First-principles data

NiSn2 (I4/mcm); r2SCAN; volume: 18.8 Å³ per atom
WMoRuCo intermetallic (No. 25); MACE-MPA-0 (machine-learned potential); volume: 14.0 Å³ per atom
InGa3P4 (P3m1), -3.6% biaxial strain in the (10-10) plane; GFN1-xTB (tight binding); volume: 22.1 Å³ per atom
CaSn2Se3 (P-3m1); r2SCAN; volume: 27.3 Å³ per atom
TaCo (Pm-3m); HSEsol (remark: not the ground state); volume: 14.3 Å³ per atom
yttrium scandium oxide (YSc3O8) (No. 8), +0.8% biaxial strain in the (010) plane; r2SCAN; volume: 11.2 Å³ per atom
AgMgBO3 (P-1); LDA; volume: 10.6 Å³ per atom
delafossite AgAlO2 (R-3m); HSE06; volume: 11.0 Å³ per atom; vs observed: AgAlO2 (P63/mmc): volume = 11.09 Å³/atom (diffraction)
Ta3Sn intermetallic (No. 223); r2SCAN-L; volume: 18.7 Å³ per atom; vs observed: volume = 18.36 Å³/atom (diffraction)
GeS2 (No. 205); r2SCAN+D3(BJ); volume: 17.5 Å³ per atom; vs observed: GeS2 (I-42d): volume = 22.88 Å³/atom (diffraction)
rhombohedral BaBiO3 (R-3), +0.75% biaxial strain in the (11-20) plane; PET-MAD-S 1.6 (machine-learned potential); volume: 16.6 Å³ per atom; vs observed: unstrained BaBiO3 (R-3): volume = 16.58 Å³/atom (diffraction)
yttrium nickel zinc carbide (Y2NiZnC) (No. 123); r2SCAN+rVV10; volume: 18.0 Å³ per atom